DFT results

- PbSnO3 [P4mm, no. 99]: PBEsol cell volume per atom 13.7 Å^3/atom; vs expt.: PbSnO3 (Fd-3m): volume 15.39 Å³/atom (diffraction)